crystal; symmetry; system; functional; remark; result; lab value
TiGeO4; #14; -; HSE06; -; calculated least direct gap 3.23 eV; -
Li3AgTe2; #122; -; r2SCAN; -; volume 23.4 Å³ per atom; -
IrCu4Zn; #174; -; r2SCAN; -; formation energy -0.02 eV per atom; -
HfMoGe (1 1 0) surface; #62; -; r2SCAN; -; surface energy 2.31 J/m²; -
KBiF4; #141; -; r2SCAN; -; volume 16.2 Å³ per atom; -
LiPO3; #9; -; r2SCAN+rVV10; -; "mean surface energy of the equilibrium shape 0.73 J/m²; share of the equilibrium shape on its main form of face 26 %; flatness of the equilibrium shape 1.19; elongation of the equilibrium shape 1.43; sphericity of the equilibrium shape 0.88; formation energy of a 5 nm particle -2.373 eV per atom"; -
Lu2CdSe4; #13; -; r2SCAN+rVV10; -; "density 6.93 g/cm³; energy above competing phases 44 meV/atom; cohesive energy 4.71 eV/atom"; Lu2CdSe4 (spinel, Fd-3m): density 6.76 g/cm³ (X-ray density)
YbAuZn; #62; -; r2SCAN; -; formation energy -0.72 eV per atom; -
AcAl3C3; #223; -; r2SCAN; -; calculated band gap 0.90 eV; -
LiRhO2; #164; -; r2SCAN+rVV10; -; "density 6.17 g/cm³; energy above competing phases 59 meV/atom; cohesive energy 4.68 eV/atom"; -
GaSe, doped with 10^17.1 cm⁻³ Cd, grown at 700 °C with anion share 1; -; -; HSE06 defect energies in mass action; -; "log10 of the holes per cm³ 15.85; log10 of the compensating charge per cm³ 13.99; supersaturation 0.224 eV"; -
W2NiB2; #71; -; r2SCAN; -; magnetic moment 0.00 μB per atom; -
In4As3Sb at −1% strain; -; -; HSE with spin-orbit coupling, exact exchange interpolated by composition; -; height of the lowest X or L valley 0.944 eV; -
TbNi2B5C; #38; -; PBEsol; -; formation energy -0.38 eV per atom; -
LiBr·H2O; #63; -; r2SCAN; -; "density 2.75 g/cm³; energy above competing phases -9 meV/atom; cohesive energy 3.44 eV/atom"; LiBr(H2O) (phase not stated): density 2.51 g/cm³
monoclinic ZnWO4; -; -; r2SCAN; -; volume 11.0 Å³ per atom; volume 11.07 Å³/atom (293 K, diffraction)
HfPd3; #221; -; PBE; -; "density 12.77 g/cm³; energy above competing phases 13 meV/atom; cohesive energy 5.24 eV/atom; states at Fermi level 0.15 per eV per atom"; -
CsTaV2O8; P21/m; N on O's site; r2SCAN; -; "defect's Huang-Rhys factor 15.7; room-temperature width of the acceptor's emission band 0.64 eV"; -
brownmillerite Ca2Al2O5; -; -; r2SCAN; -; formation energy -3.31 eV per atom; Ca2Al2O5 (amorphous): formation enthalpy -695 kcal/mol, or -3.35 eV/atom (298 K, glass)
RbRu2P2 (0 0 1) surface; #139; -; PBE; -; surface energy 0.32 J/m²; -
Ag2BeCl4; #148; -; r2SCAN; -; volume 26.0 Å³ per atom; -
MgMnSi; P4/nmm; (001) surface; RPBE; -; "adsorption energy of H by RPBE 0.01 eV; adsorption energy of CH3 by RPBE 0.85 eV; adsorption energy of H less that of CH3 by RPBE -0.84 eV"; -
PrCoSb2; #129; -; r2SCAN; 4f moments left out; magnetic moment 0.00 μB per atom; -
2H-GaN drift region with a thickness of 16 µm and a doping level of 4 × 10¹⁵ cm⁻³; -; -; VASP (mBJ); -; breakdown voltage 2980 V; -
cation-first MgZn3Se4/Ga3InAs4 interface with Ga3InAs4 under +0.9% strain; -; -; HSE06 with PBE spin-orbit shift and PBE potential alignment; positive if it keeps its carrier in the second material; "valence band offset 1.52 eV; conduction band offset 0.166 eV"; -
CsLuS2; #166; -; r2SCAN+rVV10; -; calculated band gap 2.35 eV; -
Mo(100)|CaO|MnO|MgO at −1% strain; -; -; VASP (PBE+U); -; "work function 2.55 eV; ordering energy 36.3 meV; film's stress -6.83 N/m; work of separation 1.63 J/m²"; -
AcPt2Pb2 (1 1 1) surface; #11; -; r2SCAN; -; work function 3.83 eV; -
2H-CdI2; P-3m1; (0001) surface; rev-vdW-DF2; -; ionization energy 6.44 eV; -
equimolar As/CN/NC monolayer on the carbon face of cubic SiC(111) under a strain of +1.5%; -; -; PBEsol; counted from the hydrogen-terminated face; added surface stress -6.37 N/m; -
Zn3In2O6; #160; -; r2SCAN; -; magnetic moment 0.00 μB per atom; -
Hf4IrTl; #123; -; r2SCAN; -; "density 14.92 g/cm³; energy above competing phases 40 meV/atom; cohesive energy 6.16 eV/atom; states at Fermi level 0.55 per eV per atom"; -